Within PET-OMat-S (machine-learned potential), Sc2AlIn3N6 (#10) is found to have a volume of 12 Å³/atom.

Within MACE-MPA-0 (machine-learned potential), Cu6In3AlGa2O12 (#162) is found to have a shear modulus (Hill average) of 44.01 GPa, a Young's modulus (Hill average) of 118.6 GPa, a highest zone-centre vibration of the computed cell of 672.5 cm⁻¹ and an energy of mixing from Cu2InGaO4 and Cu2InAlO4 in the P-3m1 structure of 0.682 meV/atom.

A neutral In_{Al} center in ordered In1.5Al0.5O3 (#146) (supercell size: 40 atoms, reference: pure elements) was studied in DFT (LDA) (remark: doubtful: it includes the strain energy of another functional's geometry), where its defect formation energy equals 3.5 eV.

A neutral Ta_{B} center (site 2 of 2) in B2TaNbO8 (#119) (supercell size: 48 atoms, reference: pure elements) was studied in SevenNet-0 (machine-learned potential), where its defect formation energy equals 3.1 eV.

rock-salt MgS was studied in DFT-PBEsol, where its volume equals 17 Å³/atom. In the lab, MgS (Fm-3m) shows a volume of 17.61 Å³/atom (diffraction).

The (110) surface of CoFe (Pm-3m) (7.7 Å film) was studied in DFT-PBEsol (remark: doubtful: the cells may differ in a second way, such as a distortion that only some of them made, so their differences needn't come from the stated change), where its work function equals 5.0 eV.

Within HSE06@PBE, a sheet of Hf2ZrSe6 (C2/m) (2 layers) is found to have an ionization energy of 5.9 eV.

The (11-20) surface of ScInO3 (R3c) (10.7 Å film) was studied in DFT (LDA), where its mean distance to the nearest neighbour equals 2.033 Å, its distance between the film's outermost nuclei equals 9.576 Å and its shortest distance between two atoms equals 1.965 Å.

The (11-20) surface of theta-TaN (P-6m2) (8.8 Å film) was studied in WC, where its calculated band gap equals 0.0 eV. Experiment gives bulk TaN (ε, hexagonal B35) a band gap of 0 eV (a metal, no gap).

Within rev-vdW-DF2, a freestanding sheet of PbBr2 (#186) (1 monolayer) is found to have an electron affinity of 4.4 eV.

The (010) surface of GeSi2N4 (P21/m) (5.9 Å film) was studied in HSE06@PBE, where its ionization energy equals 7.0 eV.

The (100) surface of HfZrN2 (Pmmn) (9.4 Å film) was studied in DFT-PBEsol, where its density of states within about 0.2 eV of the Fermi level equals 0.518 states/eV per atom.

Within HSE03, Mo substituting for As in VAsO5 (Pmn21) (1 in 4) (remark: doubtful) is found to have a calculated widest gap near the Fermi level of 1.539 eV.

Within DFT-PBE, rock-salt VC(001) surface (#225) (10.4 Å thick) is found to have a density of states within about 0.2 eV of the Fermi level of 0.588 states/eV per atom.

CoAgCu2 (#187) was studied in vdW-DF-C09, where its density of states within about 0.2 eV of the Fermi level equals 0.701 states/eV per atom, its mean Fermi velocity equals 4.271 10⁵ m/s, its spin polarisation near the Fermi level equals -52.40 % and its largest spin moment on one atom equals 1.585 μB.

Within DFT (r2SCAN), CdTe(110) surface (11.4 Å thick) is found to have an ionization energy of 5.4 eV. Measurements on the (110) surface of CdTe (F-43m) find an ionisation energy of 5.78 eV ((110) face).